Calculated properties

clinopyroxene FeCaSi$_{2}$O$_{6}$; HSEsol; V/N 11 Å^3/atom; vs experiment: volume = 11.25 Å³/atom (diffraction)
V$_{5}$Ge$_{3}$ [#140]; r2SCAN; V/N 14 Å^3/atom; vs experiment: V5Ge3 (P63/mcm): volume = 14.23 Å³/atom (diffraction)
SnGeS$_{3}$ [#14], on the r2SCAN+rVV10 structure; CAM-B3LYP; computed energy band gap 4.8 eV; vs experiment: band gap = 2.23 eV
alpha-potassium nitrate [#62]; r2SCAN0; formation energy from the elements -1.0 eV per atom; vs experiment: formation enthalpy = -495 kJ/mol (orthorhombic)
V$_{2}$CAs MAX phase; revTPSS; a-axis length 3.082 Å; lattice parameter c 11.302 Å; vs experiment: a = 3.11, c = 11.3 Å (MAX phase)
BiAgP$_{2}$S$_{6}$ [#2]; r2SCAN0; formation energy from the elements -0.4 eV per atom
gadolinium hexaboride [#221]; vdW-DF-cx; formation energy from the elements -0.5 eV per atom
tolbachite (copper(II) chloride); B3LYP (remark: it relaxed far from the starting structure); Cu spin moment 0.60 μ_B; vs experiment: ordered moment = 0.5 μB (for Cu, at 2 K, by neutron diffraction, on a powder)
BaB6 [Pm-3m]; rVV10; shear modulus (isotropic average) 132 GPa; E (polycrystalline average) 304 GPa; aggregate Poisson's ratio 0.155; elastic stiffness coefficient c$_{11}$ 379 GPa; elastic stiffness coefficient c$_{12}$ 30.3 GPa; elastic stiffness coefficient c$_{13}$ 30.3 GPa; vs experiment: Young's modulus = 385 GPa (CaB6 type)
c-boron nitride; HSE06; static dielectric constant 7; vs experiment: static permittivity = 7.1 (cubic, 300 K, IR reflectivity)
zincochromite (zinc chromite), on the r2SCAN+rVV10 structure; HSE06 (remark: on the structure from r²SCAN+rVV10, of the electrons alone, at long wavelengths); refractive index n 2.09; refractive index anisotropy (Δn) 0.000
L10 IrNb; PBE+D3; bulk elastic modulus 280 GPa; vs experiment: bulk modulus = 301 GPa (CuAu type)
KLuW2O8 [C2/c]; r2SCAN+D4; formation energy from the elements -2.8 eV per atom
chalcopyrite copper indium sulfide; r2SCANh; a-axis length 5.517 Å; lattice parameter c 11.137 Å; vs experiment: a = 5.545, c = 11.08 Å (chalcopyrite, 300 K)
zircon erbium orthovanadate; revTPSS; shear modulus (isotropic average) 52.6 GPa; E (polycrystalline average) 140 GPa; aggregate Poisson's ratio 0.332; elastic stiffness coefficient c$_{11}$ 251 GPa; elastic stiffness coefficient c$_{12}$ 50.2 GPa; elastic stiffness coefficient c$_{13}$ 86.3 GPa; vs experiment: C11 = 256.6 GPa (Brillouin scattering), C12 = 53 GPa (Brillouin scattering), C13 = 79 GPa (Brillouin scattering)
NaClO3 [P213]; r2SCAN+D3; V/N 14 Å^3/atom; vs experiment: volume = 14.05 Å³/atom (diffraction)
M'-YTaO4 [P2/c], on the r2SCAN structure; mTASK; computed energy band gap 5.5 eV; vs experiment: optical gap = 5.1 eV (at an unstated temperature, from absorption and luminescence, on a powder)
LuNiSi3 [Cmmm]; RPBE; formation energy from the elements -0.6 eV per atom
mercurous sulfate [#13]; RPBE; V/N 22 Å^3/atom; vs experiment: volume = 16.59 Å³/atom (295 K, diffraction)
Na2B8O13 [P21/c]; MS2; V/N 11 Å^3/atom; vs experiment: volume = 10.60 Å³/atom (diffraction)
chalcopyrite silver indium sulfide [#122]; r2SCAN+D4; formation energy from the elements -0.6 eV per atom
platinum [#225]; PBE; V/N 16 Å^3/atom; vs experiment: volume = 15.08 Å³/atom (diffraction)
alpha-Li2IrO3 [C2/m]; vdW-DF3-opt2; Ir spin moment 0.50 μ_B; vs experiment: ordered moment = 0.4 μB (for Ir, 5.9 K, neutron powder diffraction)
alpha-sodium molybdate; vdW-DF3-opt2; a-axis length 9.087 Å; vs experiment: a = 9.12 Å (spinel)